DFT results

| compound | space group | system | method | remark | result | experimental value |
|---|---|---|---|---|---|---|
| Y2CoAl8 | P4/mmm | - | SevenNet-0 (machine-learned potential) | - | formation energy from the elements -0.47 eV/atom | - |
| TiNbO4 | P-4m2 | - | DFT-PBEsol | - | volume per atom 10.1 Å³/atom | - |
| MoO5Zr | Pm | biaxial ε_∥ = +1%, (010) plane | PBE0@PBE | - | computed band gap E_g 3.15 eV | - |
| Au2O3 | Fdd2 | - | DFT (r2SCAN) | - | volume per atom 13.2 Å³/atom | volume 12.95 Å³/atom (diffraction) |
| Cs2I6InK | Fm-3m | biaxial ε_∥ = -2.4%, (001) plane | HSE06@PBE | - | computed band gap E_g 2.15 eV | - |
| α-H2LiN | I-4 | biaxial ε_∥ = -3%, (110) plane | DFT-PBEsol | - | average electron effective mass 0.55 m0 | - |
| MgO2Sn | - | two-dimensional crystal, both in-plane lattice constants changed by +2% | DFT (r2SCAN) | - | valence band maximum below the vacuum level 5.40 eV | - |
| ordered MnPS1.5Se1.5 | R3 | - | vdW-DF-cx | - | maximum local spin moment 4.291 μB | MnPS1.5Se1.5 (alloy, layered rhombohedral, MnPSe3 type, R-3): ordered moment 4.37 μB (for Mn, 15 K, neutron magnetic PDF) |
| PbSi7 | Pm | - | DFT (LDA) | doubtful: it includes the strain energy of another functional's geometry | formation energy from the elements 0.17 eV/atom | - |
| A15 Nb3Rh | - | biaxial ε_∥ = -1.6%, (001) plane | DFT-PBEsol | - | volume per atom 16.3 Å³/atom | unstrained Nb3Rh (Pm-3n): volume 16.73 Å³/atom (diffraction) |
| Ag4Br5Na | C2/m | ε_biax = +2.4% in the (001) plane, all other strains zero | GFN1-xTB (tight binding) | - | strain-induced change in total energy 8.094 meV atom⁻¹; mean in-plane stress σ_∥ (positive = tensile) 2.036 GPa | - |
| lead chloride | P42/mnm | - | DFT-PBE | - | volume per atom 34.5 Å³/atom | PbCl2 (Pnma): volume 25.91 Å³/atom (diffraction) |
| tetragonal strontium titanate | I4/mcm | under uniaxial strain of +1.5% in the [001] direction | PET-OMat-S (machine-learned potential) | - | volume per atom 12.3 Å³/atom | unstrained SrTiO3 (I4/mcm): volume 11.84 Å³/atom (diffraction) |
| CoCuRu | P3m1 | - | DFT-PBEsol | - | volume per atom 11.9 Å³/atom | - |
| Ge2Si | Imma | +0.75% shear strain between [001] and [100] | PET-OMAD-S (machine-learned potential) | - | strain-induced change in total energy 0.222 meV atom⁻¹; shear stress 0.419 GPa | - |
| WMo3Te8 | P-6m2 | - | optB88-vdW | - | incompressibility 37 GPa | - |
| MoN2Ta | P-3m1 | - | DFT (LDA) | - | mean density of states in a window of roughly ±0.2 eV centred on E_F 0.393 states/eV per atom; average Fermi velocity 6.122 10⁵ m/s | - |
| cubic perovskite strontium hafnate | - | under an applied pressure of 4 GPa | DFT-PBEsol | - | average electron effective mass 0.46 m0 | - |
| Co6FeMn | P4/mmm | biaxial ε_∥ = +2.4%, (100) plane | DFT-PBEsol | doubtful | net magnetization 1.40 μB/atom | - |
| Ba2CCu2S | P-6m2 | - | DFT (r2SCAN) | - | density 5.947 g cm⁻³; average nearest-neighbor distance 2.525 Å; lattice constant a 3.974 Å; length of lattice vector c 9.103 Å; average Cu-site bond length (3 nearest neighbors) 2.294 Å | - |
| HgInGaSe4 | Aem2 | - | HSE06@PBE | - | computed band gap E_g 1.07 eV | - |
| B2Co3Li2 | Pbam | - | DFT-PBE | - | formation energy from the elements -0.23 eV/atom | - |
| Cd2Zn3S3Se2 | R3m | +3% uniaxial strain along [0001] | DFT-PBEsol | - | volume per atom 22.9 Å³/atom | - |
| As4IKO6 | P6/mmm | biaxial ε_∥ = +0.5%, (0001) plane | HSE06@PBE | - | computed direct gap E_g,dir 3.769 eV | - |
| ordered Ge0.75Si0.25O2 | Cmmm | - | HSE06@PBE | - | computed direct gap E_g,dir 4.284 eV | - |
| GeInSb3S7 | P3m1 | - | r2SCAN+rVV10 | - | hole conductivity effective mass (directional harmonic mean) 0.693 m0 | - |
| S2Se2WZr | Pm | - | GFN1-xTB (tight binding) | doubtful: it relaxed to a cell whose proportions differ from the given one's by over 8%; without LO-TO splitting | highest Γ-point phonon frequency 378 cm⁻¹ | - |
| GeHfO7Sc2 | Cmc21 | - | DFT-PBE | - | volume per atom 12.1 Å³/atom | - |
| diamond (carbon) | - | under an applied pressure of 9 GPa | Tersoff (force field) | - | volume per atom 5.6 Å³/atom | C (Fd-3m) at ambient pressure: volume 5.67 Å³/atom (293 K, diffraction) |
| niobium nitride | P63mc | - | DFT-PBE | doubtful: it includes the strain energy of another functional's geometry | total energy with respect to the NaCl-type structure 212.7 meV atom⁻¹ | - |
| ordered YIn0.5Ga0.5O3 | R3 | under an applied pressure of 16 GPa | DFT (LDA) | - | average electron effective mass 0.38 m0 | - |
| Hf2O8TiW | Pmmm | under uniaxial strain of +1.6% in the [100] direction | DFT-PBEsol | - | lattice constant a 3.117 Å; cell length b 6.674 Å; length of lattice vector c 6.749 Å; density 8.475 g cm⁻³; average nearest-neighbor distance 2.019 Å; min. O–1NN distance 1.991 Å | - |